Computed values

crystal & space group & system & theory & remark & result & experiment \\
\hline
NiPO₃ & - & two-dimensional structure & r2SCAN meta-GGA & not the ground state & maximum atom-resolved spin moment 1.657 μB & - \\
SrNiO2 & Pnma & - & DFT (PBEsol) & - & magnetic moment per atom 0.32 μ_B/atom & - \\
InAlP2 & P-4m2 & +0.5% uniaxial strain along [001] & WC & - & calculated direct gap E$_{g}$,dir 1.625 eV & In0.5Al0.5P (zincblende random alloy, F-43m): smallest direct gap = 2.6 eV (film, low-temperature optical absorption) \\
ordered W$_{0.5}$Mo$_{0.5}$O$_{3}$ & P4/mmm & at 2.5 GPa & DFT (PBEsol) & - & lattice constant a 3.786 Å; c-axis length 7.572 Å; density ρ 5.748 g/cm³; average distance from each atom to its closest neighbor 1.891 Å; shortest center-to-vertex distance in the O coordination polyhedron 1.888 Å; largest O–ligand distance in the first coordination shell 1.898 Å & - \\